compound	symmetry	measured	functional	result
PuK2Si2O6	R-3m	-	r2SCAN meta-GGA	cell volume per atom 15.8 A^3/atom
Pd2Ba3O7	I4/mmm	-	r2SCAN meta-GGA	average partial charge on barium by Bader partitioning 1.57 e; average partial charge on palladium by Bader partitioning 1.44 e; average partial charge on oxygen by Bader partitioning -1.08 e
ytterbium rhodium silicide (YbRh2Si2)	I4/mmm	bulk modulus 189 GPa (300 K)	r2SCAN meta-GGA	bulk elastic modulus 147 GPa
Sn3Ru2NiMg3	P-62m	-	r2SCAN meta-GGA	abs(CQ) for Ni 18.4 MHz; highest pure quadrupole resonance frequency of nickel 9.21 MHz; EFG Vzz (Ru) 5.77 ×10²¹ V/m²; EFG asymmetry (Ru) 0.00; abs(CQ) for Ru 64.2 MHz; highest pure quadrupole resonance frequency of ruthenium 19.3 MHz